- ordered Cd$_{0.5}$Zn$_{0.5}$Te in P3m1: PBEsol volume 31 Å³/atom
- MnFe in P4/mmm: MEAM (force field) volume 12 Å³/atom
- rutile titanium dioxide in P4$_2$/mnm, +1.5% shear strain between [001] and [100]: GW (G₀W₀@PBE) calculated smallest direct gap 3.199 eV; vs expt.: unstrained TiO2 (rutile, P42/mnm): smallest direct gap 3.2 eV
- L10 PtZn in P4/mmm, -1% biaxial strain in the (001) plane: PBE lattice constant a 2.848 Å, lattice constant c 3.585 Å, density 14.87 g/cm³, mean distance to the nearest neighbour 2.696 Å, shortest distance from Pt to its first shell of neighbours 2.696 Å, longest distance from Pt to its first shell of neighbours 2.848 Å; vs expt.: unstrained PtZn (P4/mmm): a = 2.864, c = 3.51 Å (diffraction)